crystal, symmetry, system, measured, method, remark, result
cubic Ca₂AlAsO₆, Fm3̄m, -, -, MACE-MPA-0 (machine-learned potential), -, bulk modulus B0 163 GPa
tetragonal AgHg₂BS₄, I4̄, -, -, HSE, -, average electron effective mass 0.15 m₀
kesterite Cu₂ZnGeS₄, -, -, -, GGA-PBEsol, -, enthalpy of formation -0.5 eV per atom
VMo2CrO6, R3, at 8 GPa, -, HSE, -, density of states within about 0.2 eV of the Fermi energy 0.265 states/eV per atom
tetragonal LiLuOS, P4/nmm, -, -, HSE, -, computed energy band gap 3.9 eV
monoclinic CsInS₂, C2/c, -, -, MACE-MPA-0 (machine-learned potential), -, volume per atom 38 Å³ per atom
orthorhombic SeO₂, Pmc2₁, "[010] axis strained by +3%, remaining dimensions unchanged", -, r2SCAN+D3(BJ), -, computed direct band gap 4.422 eV
trigonal PtSSe, P3m1, -, -, optB88-vdW, -, density of states within about 0.4 eV of the Fermi energy 0.189 states/eV per atom
tetragonal NOClF₄, I4cm, under 3 GPa pressure, -, SCAN+rVV10, -, volume per atom 12 Å³ per atom
SrCaLaTaO6, Cm, -, -, OFR2, -, average electron effective mass 0.87 m₀
tetragonal Cu₃Ag, I4/mmm, -, -, GGA-PBEsol, -, electron-phonon resistivity at 300 K 2 uOhm cm
rhombohedral Be₂Cd₃Se₅, R3m, -, -, GGA-PBEsol, -, enthalpy of formation -0.6 eV per atom
tetragonal MoFe₂AlN, P4/mmm, -, -, r²SCAN, -, density of states within about 0.2 eV of the Fermi energy 0.420 states/eV per atom; degree of spin polarisation around EF -83.38 %; largest single-site spin moment (m_max) 2.205 μ_B
orthorhombic Sc₂Al₂AsS₃, Imm2, -, -, PET-OMAD-S (machine-learned potential), -, enthalpy of formation -1.1 eV per atom
cubic Ca₃PBr₃, Pm3̄m, -, -, LDA, -, computed direct band gap 1.358 eV
Pb2SiS4, P21/m, -, -, HSE, -, lowest optical phonon frequency at Γ (imaginary shown as negative) -68.35 cm⁻¹
stannite Cu₂CdGeSe₄, -, -, -, LDA, -, volume per atom 22 Å³ per atom
Eu2Pd3, Immm, -, -, MACE-MPA-0 (machine-learned potential), -, isotropic shear modulus μ (Hill approximation) 24.91 GPa; Hill-averaged Young's modulus 66.30 GPa; Poisson's ratio νH in the Hill approximation 0.331; isotropic aggregate VP 3.321 km s⁻¹; isotropic aggregate VS 1.670 km s⁻¹; θD^el 195.6 K
rhombohedral ordered ZnS₀.₅Se₀.₂₅Te₀.₂₅, R3m, -, -, LDA, without LO-TO splitting, highest Γ-point phonon frequency 341 cm⁻¹
rutile SnO₂, P4₂/mnm, under 10 GPa pressure, SnO2 (P42/mnm) at ambient pressure: volume = 11.91 Å³/atom (diffraction), rigid-ion Morse (force field), -, volume per atom 11 Å³ per atom
trigonal ZnLaNi₂As₂, P3̄m1, -, -, r2SCAN+rVV10, -, density of states within about 0.2 eV of the Fermi energy 0.593 states/eV per atom
trigonal Ge₂In₂STe₄, P3̄m1, -, -, LDA, -, lowest optical phonon frequency at Γ (imaginary shown as negative) -100.2 cm⁻¹
epsilon-Ti₂N, P4₂/mnm, -, -, r2SCAN-L, -, density of states within about 0.2 eV of the Fermi energy 0.489 states/eV per atom
orthorhombic CuInSTe, I2₁2₁2₁, -, -, GGA-PBEsol, -, lowest optical phonon frequency at Γ (imaginary shown as negative) 56.24 cm⁻¹
tetragonal V₂MnRu₂Ir, I4/mmm, -, -, PET-OMat-S (machine-learned potential), not the ground state, bulk modulus B0 210 GPa
orthorhombic HfPdNiCu, Pmmm, -, -, r²SCAN, -, density of states within about 0.2 eV of the Fermi energy 0.726 states/eV per atom; mean Fermi speed 3.023 10⁵ m/s
orthorhombic Zr₄PtCu, Cmmm, -, -, HSE, -, volume per atom 20 Å³ per atom
tetragonal AgLiAl₂Se₄, I4̄, -, -, SOGGA, -, volume per atom 23 Å³ per atom
trigonal ordered Ga₀.₅Al₀.₅Te₀.₅S₀.₅, P3m1, -, -, PBEsol on HSE06 bands with spin–orbit coupling, -, "basal-plane hole mobility at 300 K 278.1 cm² V⁻¹ s⁻¹; c-axis hole mobility at 300 K 0.397 cm² V⁻¹ s⁻¹; hole mobility at 300 K averaged over directions in the strained plane 278.1 cm² V⁻¹ s⁻¹; μh,⊥ (⊥ to strained plane, T = 300 K) 0.397 cm² V⁻¹ s⁻¹"
Tl2Ga2Se3Te, R3m, "+2.4% biaxial strain in the (0001) plane, other dimensions held", -, PBE0+SOC, -, computed energy band gap 0.7 eV
rhombohedral PRhF₆, R3̄, -, -, GGA-PBEsol, without LO-TO splitting, highest Γ-point phonon frequency 766 cm⁻¹
O1-NiO2, P-3m1, -, -, HSE06+D3(BJ), -, computed direct band gap 2.909 eV